DFT results

Crystal	Space group	Functional	Bulk modulus [GPa]	lab value
tiemannite (HgSe)	-	GGA-PBE	43	bulk modulus = 50 GPa
Sc2AlN3	Immm	r²SCAN	225	-
TaAs	#109	r²SCAN	187	-
RbKAs2F12	#2	PET-MAD-S 1.6 (machine-learned potential)	20	-
ZrO2	#29	GGA-PBEsol	209	ZrO2 (phase not stated): bulk modulus = 212 GPa
PbSi7	#121	GFN1-xTB (tight binding)	74	-
Sn5Si3	#215	GGA-PBEsol	55	-
Al4P3As	#38	SevenNet-l3i5 (machine-learned potential)	82	-
In3As2Sb	#156	GGA-PBEsol	50	-
cubic KMnF3	-	SevenNet-0 (machine-learned potential)	55	bulk modulus = 64.89 GPa (cubic perovskite, 298 K, adiabatic, from single-crystal elastic constants, ultrasonic pulse)
LuAgNb4O12	P-1	PET-MAD-S 1.6 (machine-learned potential)	58	-
In3Na5O4	#139	MACE-MPA-0 (machine-learned potential)	40	-